We ran HSE06 hybrid DFT on monoclinic Ba2GaLaO5 (P2_1/c) (temperature: 300) and found that its c-axis lattice thermal conductivity at 300 K from the Boltzmann transport equation with HSE06 is 1.30 W/(m·K).
We ran r²SCAN with independent particles and r²SCANh's gap, where absorption reaches 1 per μm on BaSrZr2SeS5 (P21/m) (gap: own, wavelength: 1550, thickness: 500) (remark: 0.95 eV above the gap) and found that its absorption onset (α = 1 μm⁻¹) is 2.11 eV.
When triclinic Br6H8O8Zn5 (P-1) is calculated with r²SCAN+rVV10 with independent particles and HSE06's gap, the polarization anisotropy of the absorption onset is 2.47 eV, the independent-particle electronic dielectric constant is 4.95, the theoretical maximum solar cell efficiency for a film 500 nm thick is 12.7 % and the optical absorption coefficient α at 589 nm is 0.00 per μm.
When KSr3Ta4O12 (Im-3) is calculated with r2SCAN meta-GGA, the shear modulus is 103 GPa and the modulus of elasticity in tension is 261 GPa.
We ran HSE06 hybrid DFT on monoclinic Bi3K3O18Ti4V2 (Pm) and found that its calculated minimum direct energy gap is 3.19 eV.
When tetragonal Nb5Sn2Ta (P-4m2) (spin-orbit: if heavy) is calculated with Eliashberg theory (on r²SCAN's linear response, with PBEsol's spin-orbit correction), the isotropic Migdal–Eliashberg critical temperature is 17.3 K, the anisotropic Eliashberg Tc (r2SCAN, with any spin-orbit correction) is 18.0 K, the EPC constant λ is 1.51, the ω_log (r2SCAN, with any SOC correction) is 13.1 meV, the Sommerfeld coefficient γ (r2SCAN, SOC-corrected where applicable) is 57.57 mJ/(mol K²) and the r2SCAN London penetration depth λL in the clean limit, including any SOC correction is 95 nm.
When tetragonal Cu4GeLi2Si (P4/mmm) is calculated with r2SCAN meta-GGA, the formation enthalpy is -0.2 eV/atom.
When CuZn2Sb2O8 (C2/m) is calculated with r2SCAN meta-GGA, the magnetization M is 0.0 μ_B/atom.
When orthorhombic FeGa3N4 (Pmm2) is calculated with r2SCAN meta-GGA, the volume is 11 Å³ per atom.
We ran r2SCAN meta-GGA on trigonal Cu3Lu4Sn4Zn (P3m1) and found that its magnetization M is 0.0 μ_B/atom.
When rhombohedral B2MoO6W (R-3) (temperature: 300, grain: 20) is calculated with r²SCAN+U, the four-phonon contribution to the total scattering rate of heat-carrying phonons at 300 K (BTE, r2SCAN+U) is 2.9 % and the r2SCAN+U BTE phonon MFP at 50% thermal conductivity accumulation at 300 K is 107.7 nm.
When coesite (O2Si) (C2/c) is calculated with r2SCAN meta-GGA, the volume is 11 Å³ per atom. When O2Si (C2/c) is measured, the volume is 11.38 Å³/atom (diffraction).
We ran r²SCAN's bands fitted to HSE06's (with spin-orbit coupling) on monoclinic PdSe3Si (C2/m) and found that its Eg of the adopted band structure in HSE06 with spin-orbit interaction is 1.82 eV.
When TlAgBi2Se4 (R-3m) (temperature: 600, bands: hse06, carriers: electrons, doping: 19) is calculated with AMSET without the carriers' screening of phonons (r²SCAN's bands fitted to HSE06's, with spin-orbit coupling), the n-type carrier mobility at 600 K computed with AMSET is 51 cm²/Vs, the μe (AMSET, 600 K, second-best axis) is 74 cm²/Vs, the relative contribution of polar optical phonons to electron scattering in the pure crystal at 600 K is 95 %, the intrinsic electron–polar-phonon scattering rate at 600 K is 110.8 per ps, the electron mobility at n = 10¹⁹ cm⁻³ and 600 K (AMSET) is 49 cm²/Vs and the electrical conductivity at an electron concentration of 10¹⁹ cm⁻³ and 600 K (AMSET) is 79 S/cm.
When orthorhombic BiLiS2 (Pnma) is calculated with r2SCAN meta-GGA, the formation enthalpy is -0.8 eV/atom.
We ran r²SCAN+D4 on triclinic C16H20B2N2 (P-1) and found that its formation enthalpy is 0.0 eV/atom.
We ran r²SCAN+rVV10 on hexagonal RbS2Sc (P6_3/mmc) and found that its highest Γ-point phonon frequency without LO–TO splitting is 374 cm^-1, its frequency of the most intense IR-active mode is 218 cm^-1, its strongest IR peak intensity normalized to the sum of all IR intensities is 85 %, its IR intensity of the strongest mode is 1711 km/mol per formula unit and its total IR intensity per unit volume is 21.04 km/mol per Å³.
We ran DFT (PBEsol) on hexagonal Co3Ge2Mn3Te4 (P-6m2) and found that its bulk modulus K is 57 GPa.
When orthorhombic AlAsSi (Pmn2_1) is calculated with r2SCAN meta-GGA, the volume is 22 Å³ per atom.
When cubic Cd3Se4Zn (P-43m) is calculated with HSE06 hybrid DFT, the calculated minimum direct energy gap is 1.65 eV.
When hexagonal La3Si8Th (P6/mmm) is calculated with r2SCAN meta-GGA, the volume is 21 Å³ per atom.
We ran r2SCAN meta-GGA on the (001) monoclinic MgMo2O7 surface (P2_1) and found that its surface energy γ is 0.3 J/m².
When CuO (C2/c) (temperature: 300) is calculated with r²SCAN+U, the four-phonon contribution to the total scattering rate of heat-carrying phonons at 300 K (BTE, r2SCAN+U) is 7.2 %, the r2SCAN+U BTE phonon MFP at 50% thermal conductivity accumulation at 300 K is 84.0 nm and the enhancement of lattice thermal conductivity by isotopic purification at 300 K (r2SCAN+U) is 3.6 %.
When cubic InLaSe2 (Fd-3m) is calculated with r²SCAN+rVV10, the shear modulus is 19 GPa and the modulus of elasticity in tension is 50 GPa.